Calculated properties

Crystal & Symmetry & System & Theory & Result & expt. \\
\hline
ZrNi2Si2 & I4/mmm & -0.75% biaxial strain in the (110) plane & r2SCAN & a-axis lattice constant 3.749 Å; cell length c 9.569 Å; D_calc 6.539 g/cm³; average nearest-neighbor distance ⟨d_NN⟩ 2.371 Å; shortest Ni–neighbor distance in the first coordination shell 2.245 Å; longest Ni–X distance (X = first-shell neighbor) 2.245 Å & unstrained ZrNi2Si2 (I4/mmm): a = 3.75, c = 9.68 Å (diffraction) \\
Ba2Ag2AsSb & P-6m2 & - & r2SCAN & a-axis lattice constant 4.755 Å; cell length c 9.157 Å; D_calc 6.364 g/cm³; average nearest-neighbor distance ⟨d_NN⟩ 3.004 Å & - \\
hcp Ru & - & -2% axial strain in the [1-100] direction & r2SCAN & a-axis lattice constant 2.665 Å; cell length c 4.286 Å; D_calc 12.58 g/cm³; average nearest-neighbor distance ⟨d_NN⟩ 2.638 Å; shortest Ru–neighbor distance in the first coordination shell 2.638 Å; longest Ru–X distance (X = first-shell neighbor) 2.716 Å & unstrained Ru (P63/mmc): a = 2.706, c = 4.281 Å (single crystal, 293 K, X-ray diffraction); unstrained Ru (hcp, P63/mmc): density = 12.36 g/cm³ (293 K, X-ray diffraction) \\
chalcopyrite CuInS2 & I-42d & -1.5% biaxial strain in the (001) plane & r2SCAN & a-axis lattice constant 5.439 Å; cell length c 11.35 Å; D_calc 4.797 g/cm³; average nearest-neighbor distance ⟨d_NN⟩ 2.348 Å; shortest In–neighbor distance in the first coordination shell 2.484 Å; longest In–X distance (X = first-shell neighbor) 2.484 Å & unstrained CuInS2 (I-42d): a = 5.523, c = 11.12 Å; unstrained CuInS2 (chalcopyrite, I-42d): density = 4.71 g/cm³ \\